Simulation summary

[HISS] tetragonal HfSe2 [#137]: theoretical minimum direct band gap = 1.159 eV, mh* (harmonic average over directions) = 0.332 m_0 [expt.: HfSe2 (1T, P-3m1): smallest direct gap = 2.02 eV (reflectivity)]
[HSE06] monoclinic Sr2CPNIBr [#6], constrained to the Ba2CPNIBr lattice: theoretical minimum direct band gap = 3.601 eV
[PBEsol] tetragonal MnAg3 [#139] (remark: not the ground state): crystallographic density Dx = 9.682 g cm⁻³, mean nearest-neighbor separation = 2.830 angstrom, unit-cell parameter a = 4.026 angstrom, lattice constant c = 16.02 angstrom, mean bond length between the Ag site and its 12 nearest neighbours = 2.842 angstrom
[HSE06] orthorhombic LuTaO4 [#36], +3% uniaxial deformation along [001]: theoretical minimum direct band gap = 5.326 eV
[PBEsol] CaZnO2 [Pmmn], +2.4% biaxial strain in the (001) plane, other dimensions held: me* = 0.29 m_0
[r2SCAN+D3(BJ)] triclinic C9H11ClN2O [#2], at a pressure of 0.5 GPa (remark: doubtful): mh* (harmonic average over directions) = 1.738 m_0
[HSEsol] tetragonal CuAl8 [#139], +2% (001) biaxial strain (remark: doubtful): E(ε) − E(0) = 7.787 meV/atom
[PBEsol] orthorhombic Sc2Sn3 [#71]: heat of formation = -0.51 eV per atom
[r2SCAN] monoclinic ordered Ga2Si0.75Ge0.25O [#5], -3% (100) biaxial strain: electronic density of states near the Fermi level (within about 0.4 eV) = 0.055 states/eV per atom, E(ε) − E(0) = 17.56 meV/atom, mean in-plane stress σ∥ (positive = tensile) = -5.668 GPa
[HSE06] monoclinic CdZrSi2O7 [#5], -3% uniaxial deformation along [100]: theoretical bandgap energy = 5.58 eV
[r2SCAN] CaMgPH [P63mc]: volume per atom = 18.7 Å3/atom
[HSE06] rhombohedral La2RuAlO6 [#148]: maximum spin magnetic moment on a single atom = 0.832 Bohr magnetons
[rev-vdW-DF2] W3ZrS7Te [P3m1], +1.6% biaxial strain in the (0001) plane, other dimensions held: electronic density of states near the Fermi level (within about 0.4 eV) = 0.176 states/eV per atom, E(ε) − E(0) = 7.148 meV/atom, mean in-plane stress σ∥ (positive = tensile) = 3.634 GPa
[PBEsol] Ag2CoSiTe4 [I-42m], +2.4% biaxial strain in the (001) plane: electronic density of states near the Fermi level (within about 0.2 eV) = 0.711 states/eV per atom, spin polarization around the Fermi energy = -25.45 %, maximum spin magnetic moment on a single atom = 1.466 Bohr magnetons, E(ε) − E(0) = 4.003 meV/atom, mean in-plane stress σ∥ (positive = tensile) = 0.959 GPa
[r2SCAN+SOC] rhombohedral Hf2Sn2C3O [#166], at a pressure of 15 GPa: electronic density of states near the Fermi level (within about 0.2 eV) = 0.294 states/eV per atom
[TASK] W4SeTe7 [Pm], +2.4% uniaxial strain along [100], other dimensions held: theoretical bandgap energy = 0.86 eV
[HSE06] tetragonal Cs2AgPbBr5Cl [#107]: theoretical bandgap energy = 0.00 eV
[PBEsol] Lu3Sb2Te [P63/mmc]: volume per atom = 27.0 Å3/atom
[r2SCAN+SOC] tetragonal GeSb2Te4 [#119] (remark: doubtful: it includes the strain energy of another functional's geometry): heat of formation = 0.02 eV per atom [expt.: GeSb2Te4 (phase not stated): formation enthalpy = -92 kJ/mol, or -0.136 eV/atom]
[DD-r2SCANH] tetragonal Ca2B2SiO7 [#113]: theoretical bandgap energy = 9.45 eV
[r2SCAN] CuGaBr4 [I-4]: me* = 0.45 m_0
[PET-OMat-S (machine-learned potential)] tetragonal Ba2Mg3Sb2O2 [#139]: C44 = 38.18 GPa, Hill-averaged Poisson ratio = 0.224, longitudinal wave velocity of the polycrystalline aggregate = 4.390 km s⁻¹, shear sound speed (polycrystalline) = 2.618 km s⁻¹, Debye temperature from elastic constants = 301.9 K
[sX-LDA] monoclinic ordered Ga0.4Al0.6As0.2Sb0.8 [#8]: theoretical bandgap energy = 0.80 eV
[SevenNet-l3i5 (machine-learned potential)] MnNi6Zn [P4/mmm]: volume per atom = 11.2 Å3/atom
[r2SCAN] tetragonal PdAl3Bi3 [#107]: volume per atom = 22.6 Å3/atom
[HSE06] rhombohedral Hf5C4O [#166]: heat of formation = -1.37 eV per atom
[OFR2] tetragonal Sc2OsPd [#123]: volume per atom = 16.8 Å3/atom
[rVV10] Si4H11NO2Te [Pmn21]: me* = 1.18 m_0
[PET-OMat-S (machine-learned potential)] tetragonal CoNi12Au3 [#123] (remark: without LO-TO splitting): ω_max(Γ) = 270 cm^-1
[WC] cubic Co2GaGe [#225]: electronic density of states near the Fermi level (within about 0.2 eV) = 0.404 states/eV per atom, ⟨vF⟩ = 4.655 10⁵ m/s, spin polarization around the Fermi energy = 31.23 %, maximum spin magnetic moment on a single atom = 0.604 Bohr magnetons, MAE per atom (> 0 for easy axis) = 0.000 meV/atom, Ku = 0.000 MJ/m³
[HSE06] tetragonal Mo5W4Al [#123]: C33 = 382.8 GPa, C44 = 83.20 GPa, Hill-averaged Poisson ratio = 0.318, longitudinal wave velocity of the polycrystalline aggregate = 5.598 km s⁻¹, shear sound speed (polycrystalline) = 2.892 km s⁻¹, Debye temperature from elastic constants = 386.6 K
[PBEsol] tetragonal Y4Pd3Pt [#123]: electronic density of states near the Fermi level (within about 0.2 eV) = 0.603 states/eV per atom